* RbMoTeO6 (space group P-31m): r2SCAN enthalpy of formation -1.69 eV per atom
* ordered NbReS3.5Te0.5 (space group Pm), +1.5% strain applied along the [010] axis: rVV10 energy difference ΔE with respect to the unstrained lattice 2.285 meV/atom, uniaxial stress (tension positive) 2.404 GPa
* chromium hafnium fluoride (CrHfF6) (space group I4/mmm): PBEsol enthalpy of formation -3.19 eV per atom
* Bi2VAsO8 (space group I-4): CHGNet 0.3.0 (machine-learned potential) volume 13.1 Å³/atom
* rubidium barium zinc sulfide (Rb2BaZn2S4) (space group P-1), P-1 atomic arrangement with 25% mixed pairs: PBEsol (remark: doubtful: it relaxed to a cell whose proportions differ from the given one's by over 8%) theoretical band gap Eg 1.84 eV
* Sr-Pt-In-Sn compound Sr3PtIn3Sn2 (space group P-62m): PBEsol N(E) within ~0.2 eV of EF 0.381 states/eV per atom
* ordered Ta1.5Nb0.5SnO6 (space group P1): PBEsol volume 12.9 Å³/atom
* lanthanum yttrium aluminum oxide (La4Y3AlO12) (space group P-1), biaxially strained by -2.4% in the (100) plane: HSE06 theoretical minimum direct band gap 6.071 eV
* tin platinum sulfide (Sn4PtS10) (space group C2/m): optB88-vdW (remark: doubtful: it includes the strain energy of another functional's geometry) enthalpy of formation -0.57 eV per atom
* rubidium zinc tin telluride (Rb2ZnSnTe4) (space group I-42m), -0.5% strain applied along the [001] axis: HSE06 theoretical band gap Eg 1.59 eV
* PbBiAsS5 (space group P-1): r2SCAN isotropic aggregate VS 1.723 km s⁻¹, Debye temperature ΘD from the average sound velocity 190.7 K
* Mo10Si6C (space group P-31m), on the lattice of Nb10Si6C: PBEsol N(E) within ~0.4 eV of EF 0.893 states/eV per atom
* SrIr2P2 (space group I4/mmm): HSE06 theoretical band gap Eg 0.00 eV
* Nb-Cr compound Nb8Cr (space group I4/mmm): HSE06 enthalpy of formation 0.15 eV per atom
* C6H6O4 (space group P2_1), at 1 GPa: r2SCAN+D3(BJ) volume 8.6 Å³/atom; vs expt.: C6H6O4 (P21) at ambient pressure: volume = 9.73 Å³/atom (173 K, diffraction)
* BaBiSeS (space group R3m), fixed CaBiSeS cell: WC N(E) within ~0.2 eV of EF 0.475 states/eV per atom, mean magnitude of the group velocity on the Fermi surface 4.993 10⁵ m/s